DFT results

[HSE] Nb5Ag3 [Cmm2], on the lattice of W5Ag3: DOS within ~0.2 eV of E_F = 0.652 states/eV per atom
[HSE12] Co6Zn3Al2Ga [Cmmm], on the lattice of Ir6Zn3Al2Ga: computed band gap = 0.0 eV
[PET-OMat-S (machine-learned potential)] Al7N2P2Sb3 [R3m]: formation energy from the elements = -0.2 eV per atom
[r²SCAN] CoAu4Cu3 [Pmmm]: mass per unit volume = 14.72 g/cm3, avg. NN distance r_NN = 2.675 Å, lattice constant a = 2.810 Å, b-axis length = 4.569 Å, c lattice constant = 9.115 Å, mean bond length between the Co site and its 12 nearest neighbours = 2.794 Å
[rVV10] BiSb3P4Se4 [P1]: mass per unit volume = 4.835 g/cm3, avg. NN distance r_NN = 2.414 Å, lattice constant a = 6.375 Å, b-axis length = 7.504 Å, c lattice constant = 8.335 Å, mean first-shell distance at the Se site = 2.331 Å
[HSE] CoAg2CuSn4 [P3m1] (remark: doubtful: it includes the strain energy of another functional's geometry): formation energy from the elements = 0.1 eV per atom
[HSE06+D3(BJ)] C6H10Te6 [C2], at a pressure of 6 GPa: average volume per atom = 12 Å3/atom
[MS2] LaGa2 [P6/mmm]: average volume per atom = 23 Å3/atom [experiment: volume 23.71 Å³/atom (diffraction)]
[GGA-PBEsol] AgCl3 [R-3m]: elastic stiffness c11 = 30.81 GPa, elastic stiffness c12 = 21.35 GPa, elastic stiffness c13 = 37.98 GPa, elastic stiffness c33 = 113.1 GPa, elastic stiffness c44 = -2.04 GPa
[r²SCAN] CuCd2GaS4 [I-42m], [001] axis strained uniaxially by -1%: hole effective mass (harmonic mean over directions) = 0.696 mₑ, energy relative to the unstrained structure = 0.301 meV per atom, σ_uniaxial (tensile > 0) = -0.434 GPa
[MACE-MPA-0 (machine-learned potential)] Ca2AgSbS4 [Imma], ordered Imma structure with 62% unlike-atom pairs: polycrystalline shear wave velocity = 2.386 km/s, θ_D^el = 282.5 K
[r²SCAN] Cd6S5Te [R3]: hole effective mass (harmonic mean over directions) = 0.409 mₑ
[LAK] Cs2PdS2 [Immm] (remark: doubtful): electron effective mass = 1.54 mₑ
[evGW0@r²SCAN] CaAl2S4 [I422]: computed smallest direct gap = 5.927 eV [experiment: CaAl2S4 (Fddd): band gap 4.63 eV (single crystal, 300 K, optical energy gap)]
[GGA-PBEsol] Bi3NbO7 [C2221]: average volume per atom = 15 Å3/atom
[EAM (force field)] TiCo2CuAl2 [Amm2] (remark: doubtful: it relaxed to a cell whose proportions differ from the given one's by over 8%): lowest Γ-point phonon frequency excluding acoustic modes (imaginary reported as negative) = -85.17 1/cm